Computed values

rhombohedral ScAlN2 (R-3m, no. 166), at 12 GPa; r2SCAN; change in volume -4.492 %
cubic ScNbFe4 (F-43m, no. 216); r2SCAN; net magnetic moment 1.19 μB/atom; vs expt.: Sc0.5Nb0.5Fe2 (alloy, P63/mmc): saturation moment per atom 0.1433 μB (4 K, magnetometry)
tetragonal LiBaInBi2 (I-4m2, no. 119); PET-OMat-S (machine-learned potential); shear modulus (Hill average) 7.26 GPa; Young's modulus (Hill average) 20.19 GPa; elastic constant C11 42.73 GPa; elastic constant C12 17.61 GPa; elastic constant C13 27.47 GPa; elastic constant C33 57.69 GPa
rhombohedral Pb4SnSTe4 (R-3m, no. 166); mBEEF; formation energy -0.39 eV/atom